Formula  Method  Volume [Å³ per atom]  lab value
scheelite-type ReKO4  GGA-PBE  18.4  volume = 16.92 Å³/atom (diffraction)